Computed values

[HSE06] ZnGaAsS in R3m, (112̄0) surface plane, thickness t = 17.6 Å: computed bandgap = 2.16 eV
[HSE06] Cu₂GeS₃ in Fdd2, (0 1 0) surface plane, thickness t = 11.2 Å: computed bandgap = 1.58 eV; vs experiment: bulk Cu2GeS3 (Cc): band gap 1.65 eV (powder, 295 K, quantum-efficiency edge)
[r2SCAN] CaTi₂N₃ in Immm, (0 1 0) surface plane, thickness t = 8.3 Å: computed bandgap = 0.00 eV
[PBEsol] Sr₂PoS in P4/mmm: computed bandgap = 1.64 eV
[HSE06] Rb₂VCl₄Br₂ in I4/mmm, (1 0 0) surface plane, thickness t = 10.6 Å: computed bandgap = 2.04 eV
[PBEsol] MnRh₆In₅ in Cmmm: computed bandgap = 0.00 eV
[HSE06] KNa₂VO₄ in I4̄2m, (1 0 0) surface plane, thickness t = 14.3 Å: computed bandgap = 5.02 eV
[HISS] Sc2Au2Zn3, (100) film, about 9 Å thick (on the ordered crystal's own axes), with Ag for the outermost Au: computed bandgap = 0.00 eV
[HSE06] B5P2AsSb2 in R3m, (11-20) surface, 5.2 Å film: computed bandgap = 0.00 eV
[HSE06] K₂NaCdF₆ in I4/m: computed bandgap = 0.00 eV
[HSE03] NbNi₃ in P6₃/mmc, (0001) surface plane, thickness t = 4.3 Å: computed bandgap = 0.00 eV
[HISS] V₁₂Al₃Sn in Fm3̄: computed bandgap = 0.00 eV
[HSE06] Y₃Au₅ in P6̄2m, (101̄0) surface plane, thickness t = 12.6 Å: computed bandgap = 0.00 eV
[r²SCAN+rVV10] RhNiZn₂ in Fm3̄m, (1 1 0) surface plane, thickness t = 8.2 Å: computed bandgap = 0.00 eV
[PBEsol+DMFT] Ti₂Mo₅ in R3̄m, (0001) surface plane, thickness t = 6.4 Å: computed bandgap = 0.00 eV
[LDA] Rb₂AgAuH₆ in I4/mmm, (1 0 0) surface plane, thickness t = 5.8 Å: computed bandgap = 3.04 eV
[TPSSh] SnO₂ in P6₂22: computed bandgap = 3.18 eV; vs experiment: SnO2 (rutile, P42/mnm): band gap 3.59 eV (direct forbidden)
[Hartree-Fock] Ba₄Na₄SeS₃F₄ in I4mm: computed bandgap = 10.42 eV
[HSE06+D3(BJ)] Ca₂HFBr₂ in P4̄m2: computed bandgap = 5.35 eV
[HSE12+SOC] Ni₂AuSn₂ in P3m1, (112̄0) surface plane, thickness t = 8.5 Å: computed bandgap = 0.00 eV
[HSE06] In3Ga2PSb4 in Imm2, (100) surface, 8.8 Å film: computed bandgap = 1.07 eV
[HSE06] Mg₅Zr₄ in I4/mmm, (1 0 1) surface plane, thickness t = 7.6 Å: computed bandgap = 0.00 eV
[HSE06] Co₃Si in Cmcm, (0 0 1) surface plane, thickness t = 10.9 Å: computed bandgap = 0.00 eV; vs experiment: bulk Co3Si (phase not stated): band gap 0 eV (metallic, no gap)
[HSEsol] NbPd₃Zn₂ in P4/mmm, (1 1 0) surface plane, thickness t = 4.0 Å: computed bandgap = 0.00 eV
[HSE06] Y₃NiSn₅ in P6̄2m, (101̄0) surface plane, thickness t = 19.9 Å: computed bandgap = 0.00 eV
[MVS] CoNiAgSb4 in C2/m: computed bandgap = 0.00 eV
[HSE06] La₂AuZnSi₂ in P6̄m2, (112̄0) surface plane, thickness t = 8.5 Å: computed bandgap = 0.00 eV
[HSE06] alpha-quartz GeO₂ in P3₁21, (101̄1) surface plane, thickness t = 6.9 Å: computed bandgap = 3.42 eV; vs experiment: bulk GeO2 (hexagonal, quartz type, P3121): band gap 6.6 eV
[HSE06] Ni₅O₈ in C2/m, (1 0 0) surface plane, thickness t = 4.5 Å (remark: not the ground state): computed bandgap = 2.50 eV
[PBEsol] ZrPtSi in P-62m, (10-10) surface, 3.8 Å film: computed bandgap = 0.00 eV
[HISS] Cd₂OS in Cm, (0 1 0) surface plane, thickness t = 7.7 Å: computed bandgap = 2.75 eV
[HSE12s] Ti2Mo2Ru in I4/mmm: computed bandgap = 0.00 eV